SrCa(SO4)2 (Amm2) was studied in HSE06, where its computed band gap equals 7.93 eV.
In the lab, NbS2Cl2 (C2/m) shows a band gap of 1.89 eV (single crystal, 298 K, indirect, optical absorption). NbS2Cl2 (C2/m) was studied in evGW0, where its computed band gap equals 2.88 eV.
Within HSE06, CsNaS (Pnma) is found to have a computed band gap of 3.56 eV.
Be3Sb2 (P4_2/nmc) was studied in HSE06, where its computed band gap equals 0.57 eV.
CsAgTe (Cmcm) was studied in DD-r2SCANH with spin-orbit coupling, where its computed band gap equals 3.24 eV.
Within HSE06, MgMn2Sb2 (P-3m1) is found to have a computed band gap of 0.98 eV.
Na2AuBi (Cmme) was studied in HSE06, where its computed band gap equals 0.35 eV.
CdSi4P4Cl2 (P-3m1) was studied in r2SCAN, where its computed band gap equals 1.04 eV.
When Ga0.25Al0.75N (alloy, wurtzite, P63mc) is measured, the band gap is 5.25 eV (film, 300 K, deep-UV photoluminescence). ordered Ga0.25Al0.75N (I-42m) was studied in HSE06, where its computed band gap equals 4.61 eV.
Within HSE06, In3SbSeS2 (P3m1) is found to have a computed band gap of 0.20 eV.
Within r2SCAN+rVV10, TlBiS3 (Pnma) is found to have a computed band gap of 1.40 eV.
LiHSO4 (P1) was studied in HSE06, where its computed band gap equals 7.86 eV.
Within r2SCAN, RbLiSiF6 (P-31c) is found to have a computed band gap of 8.01 eV.
RhSnS (P2_1/c) was studied in HSE06, where its computed band gap equals 0.55 eV.
CaCdSn (Pnma) was studied in PBE, where its computed band gap equals 0.00 eV.
Within HSE06, Bi2ScGaO6 (Pm) is found to have a computed band gap of 3.44 eV.
Ag3F8 (P-1) was studied in HSE06, where its computed band gap equals 2.51 eV.
Rb2PdBi2 (Cmcm) was studied in HSE06, where its computed band gap equals 0.84 eV.
Cu2MnTe2 (R-3m) was studied in HSE06, where its computed band gap equals 0.69 eV.
Ca2LaF7 (Imm2) was studied in HSE06, where its computed band gap equals 8.74 eV.
Within HSE06, Lu4B2O9 (P1) is found to have a computed band gap of 6.15 eV.
BaGaPbH (P3m1) was studied in HSE06, where its computed band gap equals 0.00 eV.
Experimentally, LaGaO3 (orthorhombic perovskite, Pnma) has a band gap of 4.4 eV. Within r2SCANh, rhombohedral LaGaO3 is found to have a computed band gap of 5.45 eV.
K3Sc2GaO6 (C2/m) was studied in DD-r2SCANH with spin-orbit coupling, where its computed band gap equals 6.93 eV.
Within HSE06, ordered Sr0.2Ca0.8O (Immm) is found to have a computed band gap of 5.14 eV.
ordered Ga0.5Al0.5N (Pna2_1) was studied in an optimally tuned hybrid with spin-orbit coupling, where its computed band gap equals 5.01 eV.
Within r2SCAN+U+rVV10, CuMnBr4 (I-4) is found to have a computed band gap of 0.63 eV.
NaYSn2Se4 (C2/m) was studied in HSEsol, where its computed band gap equals 1.44 eV.
Within r2SCAN, PtCu2Te (I-4) is found to have a computed band gap of 0.00 eV.
Sr2CeO4 (Pbam) was studied in DD-r2SCANH with spin-orbit coupling, where its computed band gap equals 5.04 eV.
In the lab, Rb3Bi2Br9 (orthorhombic, Pnma) shows a band gap of 2.62 eV. Within r2SCAN+rVV10, Rb3Bi2Br9 (C2) is found to have a computed band gap of 2.74 eV.
RbAlF4 (P4/mbm) was studied in HSE06, where its computed band gap equals 9.65 eV.